CoAl<sub>4</sub> (space group I4/mmm)
functional: DFT-PBEsol
a-axis lattice constant: 2.762 Å
c-axis length: 18.70 Å
calculated density: 3.883 g/cc
⟨d<sub>NN</sub>⟩: 2.575 Å

chromium tetraboride (space group Immm), uniaxially strained by +1.6% along [100]
functional: DFT (r2SCAN)
a-axis lattice constant: 2.894 Å
lattice constant b: 4.718 Å
c-axis length: 5.452 Å
calculated density: 4.248 g/cc
⟨d<sub>NN</sub>⟩: 1.798 Å
d<sub>min</sub>(B–first shell): 1.727 Å
experiment: CrB4 (Immm): a = 2.866, b = 4.744, c = 5.477 Å (diffraction, on the paper's own axes); unstrained CrB4 (orthorhombic, Pnnm): density 4.25 g/cm³

GaAlN2 (space group R3m)
functional: DFT (r2SCAN)
a-axis lattice constant: 3.137 Å
c-axis length: 15.37 Å
calculated density: 4.742 g/cc
⟨d<sub>NN</sub>⟩: 1.902 Å
minimum distance from Ga to any other atom: 1.937 Å

alpha-AgGaO2 (space group R-3m), +1% uniaxial strain along [11-20]
functional: hybrid DFT (HSE06)
a-axis lattice constant: 2.997 Å
c-axis length: 18.54 Å
calculated density: 7.191 g/cc
⟨d<sub>NN</sub>⟩: 2.016 Å
d<sub>min</sub>(Ag–first shell): 2.096 Å
maximum distance from Ag to its first-shell neighbors: 2.096 Å
experiment: unstrained AgGaO2 (3-layer polytype, R-3m): a = 2.991, c = 18.555 Å (powder XRD)

Ca3SnSe4 (space group P4/mmm)
functional: hybrid DFT (HSE06)
a-axis lattice constant: 4.218 Å
c-axis length: 11.97 Å
calculated density: 4.325 g/cc
⟨d<sub>NN</sub>⟩: 2.978 Å
d<sub>min</sub>(Se–first shell): 2.969 Å
maximum distance from Se to its first-shell neighbors: 3.018 Å

Au<sub>5</sub>Zn (space group P2/m)
functional: DFT (r2SCAN)
remark: doubtful: two programs disagree under PBEsol
a-axis lattice constant: 3.934 Å

CuPt-ordered Ga2PAs (space group R3m), +1% biaxial strain in the (0001) plane
functional: DFT (r2SCAN)
a-axis lattice constant: 3.968 Å
c-axis length: 19.18 Å
calculated density: 4.674 g/cc
⟨d<sub>NN</sub>⟩: 2.393 Å
d<sub>min</sub>(As–first shell): 2.439 Å
maximum distance from As to its first-shell neighbors: 2.453 Å

AcGaF<sub>6</sub> (space group R-3m), P = 16 GPa
functional: hybrid DFT (HSE06)
a-axis lattice constant: 6.881 Å
c-axis length: 6.722 Å
calculated density: 7.424 g/cc
⟨d<sub>NN</sub>⟩: 1.931 Å
d<sub>min</sub>(Ga–first shell): 1.846 Å
maximum distance from Ga to its first-shell neighbors: 1.846 Å

LaZn<sub>2</sub>HgSi (space group Fmm2)
functional: DFT (r2SCAN)
a-axis lattice constant: 6.046 Å
lattice constant b: 6.053 Å
c-axis length: 11.10 Å
calculated density: 8.148 g/cc
⟨d<sub>NN</sub>⟩: 2.697 Å
average distance d<sub>avg</sub> from Zn to the 4 nearest atoms: 2.602 Å

nickel monoboride (space group C2/m)
functional: DFT (r2SCAN)
a-axis lattice constant: 4.771 Å
lattice constant b: 2.756 Å
c-axis length: 5.533 Å
calculated density: 6.627 g/cc
⟨d<sub>NN</sub>⟩: 1.894 Å
average distance d<sub>avg</sub> from Ni to the 4 nearest atoms: 2.000 Å
experiment: NiB (CrB type, Cmcm): density 7.13 g/cm³

SnGe<sub>2</sub>STe<sub>2</sub> (space group P3m1)
functional: DFT (r2SCAN)
a-axis lattice constant: 4.153 Å
c-axis length: 10.98 Å
calculated density: 5.580 g/cc
⟨d<sub>NN</sub>⟩: 2.778 Å
d<sub>min</sub>(Ge–first shell): 2.809 Å
maximum distance from Ge to its first-shell neighbors: 3.287 Å

tricalcium tungstate (space group P2<sub>1</sub>/c), (100) in-plane biaxial strain of +2.4%
functional: hybrid DFT (HSE06)
a-axis lattice constant: 5.496 Å
lattice constant b: 5.947 Å
c-axis length: 9.945 Å
calculated density: 5.009 g/cc
⟨d<sub>NN</sub>⟩: 2.046 Å
d<sub>min</sub>(Ca–first shell): 2.313 Å
experiment: Ca3WO6 (P21/c): a = 5.54, b = 5.79 Å (powder XRD, on the paper's own axes)

In<sub>3</sub>Al<sub>3</sub>P<sub>5</sub>As (space group P3m1)
functional: DFT (r2SCAN)
a-axis lattice constant: 4.032 Å
c-axis length: 19.99 Å
calculated density: 3.867 g/cc
⟨d<sub>NN</sub>⟩: 2.445 Å

CdInAsS (space group R3m), uniaxially strained by -1.5% along [0001]
functional: hybrid DFT (HSE06)
a-axis lattice constant: 4.269 Å
c-axis length: 20.44 Å
calculated density: 5.161 g/cc
⟨d<sub>NN</sub>⟩: 2.563 Å
d<sub>min</sub>(As–first shell): 2.600 Å
maximum distance from As to its first-shell neighbors: 2.616 Å

HgCdC<sub>4</sub>N<sub>4</sub>S<sub>4</sub> (space group I-4)
functional: DFT (r2SCAN)
a-axis lattice constant: 11.62 Å
calculated density: 3.160 g/cc
⟨d<sub>NN</sub>⟩: 1.476 Å
d<sub>min</sub>(N–first shell): 1.166 Å
maximum distance from N to its first-shell neighbors: 1.166 Å
experiment: a = 11.49, c = 4.25 Å (single crystal, X-ray diffraction), density 3.254 g/cm³ (tetragonal, X-ray density)

Fr<sub>2</sub>MnI<sub>2</sub>Cl<sub>4</sub> (space group I4/mmm), (001) in-plane biaxial strain of -0.5%
functional: DFT (r2SCAN)
a-axis lattice constant: 8.087 Å
c-axis length: 9.573 Å
calculated density: 4.756 g/cc
⟨d<sub>NN</sub>⟩: 2.720 Å
d<sub>min</sub>(Mn–first shell): 2.280 Å
maximum distance from Mn to its first-shell neighbors: 2.280 Å

Mg2LaAs2 (space group P-3m1)
functional: DFT (r2SCAN)
a-axis lattice constant: 4.372 Å
c-axis length: 7.283 Å
calculated density: 4.647 g/cc
⟨d<sub>NN</sub>⟩: 2.743 Å

triclinic CaGe<sub>2</sub>O<sub>5</sub>
functional: hybrid DFT (HSE06)
a-axis lattice constant: 5.454 Å
lattice constant b: 5.517 Å
c-axis length: 6.905 Å
calculated density: 4.821 g/cc
⟨d<sub>NN</sub>⟩: 1.835 Å
d<sub>min</sub>(Ge–first shell): 1.746 Å
experiment: c = 6.862 Å (powder X-ray diffraction, on the paper's own axes); CaGe2O5 (phase not stated): density 4.86 g/cm³

AgIn<sub>2</sub>PSe<sub>2</sub> (space group I-4m2)
functional: hybrid DFT (HSE06)
a-axis lattice constant: 4.204 Å
c-axis length: 18.59 Å
calculated density: 5.320 g/cc
⟨d<sub>NN</sub>⟩: 2.594 Å
d<sub>min</sub>(P–first shell): 2.557 Å
maximum distance from P to its first-shell neighbors: 2.557 Å

baddeleyite-type hafnia, (010) in-plane biaxial strain of +2%
functional: DFT (r2SCAN)
a-axis lattice constant: 5.195 Å
lattice constant b: 5.070 Å
c-axis length: 5.375 Å
calculated density: 10.01 g/cc
⟨d<sub>NN</sub>⟩: 2.064 Å
d<sub>min</sub>(Hf–first shell): 2.029 Å
experiment: HfO2 (P21/c): a = 5.116, b = 5.172, c = 5.295 Å (on the paper's own axes); unstrained HfO2 (monoclinic, baddeleyite type, P21/c): density 10.108 g/cm³ (298 K, X-ray density)

Sn<sub>3</sub>Ge<sub>2</sub>Si<sub>3</sub> (space group P3m1), P = 2 GPa
functional: DFT (r2SCAN)
a-axis lattice constant: 4.102 Å
c-axis length: 13.82 Å
calculated density: 4.828 g/cc
⟨d<sub>NN</sub>⟩: 2.487 Å
d<sub>min</sub>(Ge–first shell): 2.406 Å
maximum distance from Ge to its first-shell neighbors: 2.642 Å

SnGe<sub>3</sub>Si<sub>6</sub> (space group R3m)
functional: DFT (r2SCAN)
a-axis lattice constant: 3.974 Å
c-axis length: 48.77 Å
calculated density: 3.773 g/cc
⟨d<sub>NN</sub>⟩: 2.398 Å
d<sub>min</sub>(Si–first shell): 2.344 Å
maximum distance from Si to its first-shell neighbors: 2.507 Å

rock-salt AgCl (space group Fm-3m), -0.8% uniaxial strain along [111]
functional: DFT (r2SCAN)
a-axis lattice constant: 5.544 Å
calculated density: 5.588 g/cc
⟨d<sub>NN</sub>⟩: 2.772 Å
d<sub>min</sub>(Cl–first shell): 2.772 Å
maximum distance from Cl to its first-shell neighbors: 2.772 Å
avg. transverse strain ε<sub>T</sub>: 0.357 %
experiment: unstrained AgCl (face centered cubic, Fm-3m): density 5.56 g/cm³; unstrained AgCl (rock salt, Fm-3m): a = 5.556 Å

Au<sub>2</sub>GaSb (space group R3m)
functional: DFT-PBEsol
a-axis lattice constant: 3.890 Å
c-axis length: 19.12 Å
calculated density: 11.64 g/cc
⟨d<sub>NN</sub>⟩: 2.695 Å

ZnGeN2 (space group I-42d), +1% biaxial strain in the (001) plane
functional: DFT (r2SCAN)
a-axis lattice constant: 4.603 Å
c-axis length: 8.656 Å
calculated density: 6.013 g/cc
⟨d<sub>NN</sub>⟩: 1.914 Å
d<sub>min</sub>(N–first shell): 1.869 Å
maximum distance from N to its first-shell neighbors: 2.047 Å

SrZn<sub>2</sub>O<sub>3</sub> (space group Immm), (001) in-plane biaxial strain of -4.5%
functional: DFT-PBEsol
a-axis lattice constant: 3.152 Å
lattice constant b: 4.064 Å
c-axis length: 10.85 Å
calculated density: 6.365 g/cc
⟨d<sub>NN</sub>⟩: 2.111 Å
d<sub>min</sub>(Sr–first shell): 2.572 Å

In2GaAlAs3P (space group Cm), +2% biaxial strain in the (001) plane
functional: hybrid DFT (HSE06)
a-axis lattice constant: 13.96 Å
lattice constant b: 4.210 Å
c-axis length: 7.063 Å
calculated density: 4.743 g/cc
⟨d<sub>NN</sub>⟩: 2.478 Å
d<sub>min</sub>(In–first shell): 2.573 Å

CoNi<sub>3</sub>Si<sub>8</sub> (space group Cmmm)
functional: DFT (r2SCAN)
a-axis lattice constant: 7.572 Å
lattice constant b: 10.67 Å
c-axis length: 3.788 Å
calculated density: 4.988 g/cc
⟨d<sub>NN</sub>⟩: 2.299 Å

AlBiSe (space group P2<sub>1</sub>/m), uniaxially strained by +1.2% along [010]
functional: r2SCAN+D3(BJ)
a-axis lattice constant: 6.189 Å
lattice constant b: 4.028 Å
c-axis length: 7.469 Å
calculated density: 5.810 g/cc
⟨d<sub>NN</sub>⟩: 2.537 Å
d<sub>min</sub>(Se–first shell): 2.447 Å

Mn2Ga2S5 (space group P-3m1)
functional: r2SCAN+rVV10
remark: not the ground state
a-axis lattice constant: 3.682 Å
c-axis length: 15.25 Å
calculated density: 3.798 g/cc
⟨d<sub>NN</sub>⟩: 2.344 Å
experiment: a = 3.72 Å (295 K, powder XRD), density 3.73 g/cm³ (trigonal)

YScIn<sub>2</sub>N<sub>4</sub> (space group I4/mmm), P = 16 GPa
functional: hybrid DFT (HSE06)
a-axis lattice constant: 4.568 Å
c-axis length: 9.100 Å
calculated density: 7.337 g/cc
⟨d<sub>NN</sub>⟩: 2.244 Å
d<sub>min</sub>(In–first shell): 2.275 Å
maximum distance from In to its first-shell neighbors: 2.286 Å

K<sub>2</sub>ZnSe<sub>2</sub> (space group Ibam)
functional: hybrid DFT (HSE06)
a-axis lattice constant: 6.977 Å
lattice constant b: 13.21 Å
c-axis length: 6.492 Å
calculated density: 3.348 g/cc
⟨d<sub>NN</sub>⟩: 2.837 Å
average distance d<sub>avg</sub> from K to the 8 nearest atoms: 3.427 Å
experiment: a = 6.928 Å (powder XRD, on the paper's own axes)